CuAu-ordered GaAlAs<sub>2</sub>
functional: GFN1-xTB (tight binding)
cell volume per atom: 22.8 A^3/atom

PdSe<sub>2</sub>O<sub>5</sub> (C2/c), ε<sub>biax</sub> = -2% in the (010) plane
functional: LDA
cell volume per atom: 12.6 A^3/atom
experiment: unstrained PdSe2O5 (C2/c): volume = 14.49 Å³/atom (193 K, diffraction)

Ni<sub>4</sub>GeSi<sub>3</sub> (P2<sub>1</sub>), external pressure of 4 GPa
functional: PBE
cell volume per atom: 12.3 A^3/atom

In<sub>6</sub>AlGaS<sub>8</sub> (Amm2)
functional: PBE
cell volume per atom: 27.4 A^3/atom

YBiAl<sub>2</sub>O<sub>6</sub> (I-42m)
functional: PBEsol
cell volume per atom: 10.4 A^3/atom

AsSbSeTe2 (R3m)
functional: PBE+D3(BJ)
cell volume per atom: 27.5 A^3/atom

Ba2ZrTiO6 (P4/mmm), at 4 GPa
functional: MACE-MPA-0 (machine-learned potential)
cell volume per atom: 14.0 A^3/atom

NaSnP (P6<sub>3</sub>mc)
functional: PBE
cell volume per atom: 26.2 A^3/atom